DFT results

Crystal; Space group; Case; measured; Functional; Remark; Volume per atom [Å^3/atom]
Al3B2As5; R3m; -2.4% biaxial strain in the (10-10) plane; -; r2SCAN; -; 18.5
potassium cesium fluoride KCs2F3; I4/mmm, no. 139; -; -; HSE06; -; 33.1
GeSiC; Imm2; -3% uniaxial strain along [100]; -; r2SCAN+rVV10; -; 13.9
BaSO3; P21/m, no. 11; -; -; PBEsol+D3(BJ); -; 15.4
SrSc2S2Se2; Cccm, no. 66; -; -; vdW-DF3-opt1; -; 26.4
zirconium tin nitride Zr2SnN; R-3m, no. 166; -; -; mBEEF; -; 17.2
francium sodium indium fluoride Fr2NaInF6; Fm-3m, no. 225; -; -; r2SCAN+D4+SOC; -; 18.1
manganese calcium selenide MnCaSe2; R-3m, no. 166; -; -; r2SCAN; not the ground state; 23.0
vanadium hydride V2H; C2/m, no. 12; -; -; rev-vdW-DF2; -; 9.5
RhPdCuAl intermetallic; F-43m, no. 216; -; -; vdW-DF-cx; -; 13.2
AgCuGa2Te2S2; C2, no. 5; -; -; N12; -; 23.6
sodium aluminum selenide NaAlSe2; I-42d, no. 122; -; NaAlSe2 (C2/c): volume = 24.88 Å³/atom (diffraction); PET-MAD-S 1.6 (machine-learned potential); -; 26.2
thallium tantalum telluride Tl3TaTe4; I-43m, no. 217; -; -; LDA; -; 33.1
indium tin arsenide InSnAs; F-43m, no. 216; -; -; r2SCAN; -; 28.7
niobium vanadium nitride NbVN2; Pmm2, no. 25; (2+2) SL; -; HSE06; -; 9.5
titanium vanadium gallium nitride Ti3VGa2N2; P3m1, no. 156; -; -; SG4; -; 12.3